Computed values

1. Li2SO4·H2O in P21: vdW-DF2 volume 11 Å³ per atom; vs lab value: volume = 10.33 Å³/atom (diffraction)